Computed values

According to MACE-MPA-0 (machine-learned potential), Mn2Fe2Co3 (space group Cm) has a mean atomic volume of 11 Å³ per atom.
According to DFT (PBEsol), NbPd6Cu (space group Cmmm) (P4/mmm order) has a mean atomic volume of 14 Å³ per atom.
According to r2SCAN meta-GGA, Y3As2Bi (space group P-3m1) (P-3m1 order with 17% unlike pairs) has a mean atomic volume of 27 Å³ per atom.
According to DFT (PBEsol), Cs2PoI6 (space group Fm-3m) (+4.5% biaxial strain in the (110) plane) has a mean atomic volume of 48 Å³ per atom. Experiment gives unstrained Cs2PoI6 (Fm-3m) a volume of 45.52 Å³/atom (diffraction).
At the r2SCAN meta-GGA level, LaNiAl (space group P-62m) shows a mean atomic volume of 20 Å³ per atom.
According to vdW-DF3-opt2, C5H14ClN3 (space group P21/c) (at 4 GPa) has a mean atomic volume of 7 Å³ per atom. As measured, C5H14ClN3 (P21/c) at ambient pressure has a volume of 8.91 Å³/atom (120 K, diffraction).
According to r2SCAN meta-GGA, GeSn8C (space group R3m) (at 1.5 GPa) has a mean atomic volume of 29 Å³ per atom.
At the DFT (PBEsol) level, MnFe2Co4Pd2 (space group P3m1) shows a mean atomic volume of 12 Å³ per atom.
According to PET-MAD-S 1.6 (machine-learned potential), Ba3MoO6 (space group C2/m) has a mean atomic volume of 17 Å³ per atom.
At the PET-OMAD-S (machine-learned potential) level, TiTa2VC4 (space group R3m) shows a mean atomic volume of 10 Å³ per atom.
According to DFT (PBEsol), YCuS2 (space group R-3m) has a mean atomic volume of 25 Å³ per atom. Experimentally, YCuS2 (Pnma) has a volume of 21.06 Å³/atom (diffraction).
According to AM05, wurtzite mercury telluride has a mean atomic volume of 35 Å³ per atom. Experimentally, HgTe (F-43m) has a volume of 34.01 Å³/atom (diffraction).
According to DFT (PBEsol), CoCuIn (space group I4mm) (at 8 GPa) has a mean atomic volume of 13 Å³ per atom.
At the DFT (PBEsol) level, LiVPt2 (space group P4/mmm) shows a mean atomic volume of 13 Å³ per atom.
At the DFT (PBEsol) level, MgHg2ZnTe4 (space group R3m) shows a mean atomic volume of 33 Å³ per atom.
According to DFT (PBEsol), WPd5Te (space group P4/mmm) has a mean atomic volume of 17 Å³ per atom.
At the PET-OMat-S (machine-learned potential) level, CeRhIn (space group P-62m) (-0.75% biaxial strain in the (0001) plane) shows a mean atomic volume of 22 Å³ per atom.
At the PET-MAD-S 1.6+D3(BJ) (machine-learned potential) level, Hf2Pt2S3Se5 (space group P3m1) (-2% uniaxial strain along [1-100]) shows a mean atomic volume of 22 Å³ per atom.
According to r2SCAN meta-GGA, Mo3Al2 (space group P4/mbm) has a mean atomic volume of 15 Å³ per atom.
At the PET-MAD-S 1.6 (machine-learned potential) level, BaNbS3 (space group Pm-3m) (+1% biaxial strain in the (001) plane) shows a mean atomic volume of 24 Å³ per atom.
At the rMS-RPBEl level, WMoNi2 (space group P4/mmm) shows a mean atomic volume of 13 Å³ per atom.
At the r2SCAN meta-GGA level, La3Cu3Sb4 (space group I-43d) (+0.75% biaxial strain in the (110) plane) shows a mean atomic volume of 24 Å³ per atom.
At the optB88-vdW level, LaScAl2O6 (space group P-3m1) shows a mean atomic volume of 12 Å³ per atom.
At the r2SCAN meta-GGA level, HfTi2Ga4 (space group Immm) (at 16 GPa) shows a mean atomic volume of 15 Å³ per atom.
According to DFT (PBEsol), Bi2Ge2Se7 (space group C2/m) has a mean atomic volume of 30 Å³ per atom.
At the r2SCAN meta-GGA level, Mg2Zn3S5 (space group Imm2) shows a mean atomic volume of 21 Å³ per atom.
According to DFT (PBEsol), InPd6Te (space group P4/mmm) (-1% uniaxial strain along [110]) has a mean atomic volume of 16 Å³ per atom.
According to DFT (PBEsol), YZn3Al2 (space group Cmmm) has a mean atomic volume of 17 Å³ per atom.
At the HSE06+D3 level, carbon dioxide (space group P42/mnm) (at 1.5 GPa) shows a mean atomic volume of 13 Å³ per atom. In the lab, CO2 (Pa-3) at ambient pressure shows a volume of 14.82 Å³/atom (150 K, diffraction).
According to r2SCAN meta-GGA, Ni5Ag2Sb (space group I4/mmm) has a mean atomic volume of 13 Å³ per atom.
At the HSE06 hybrid DFT level, GaAl3P2Sb2 (space group Cm) (+1% biaxial strain in the (001) plane) shows a mean atomic volume of 25 Å³ per atom.
At the PET-OMAD-S (machine-learned potential) level, SrAuGe3 (space group I4mm) shows a mean atomic volume of 21 Å³ per atom.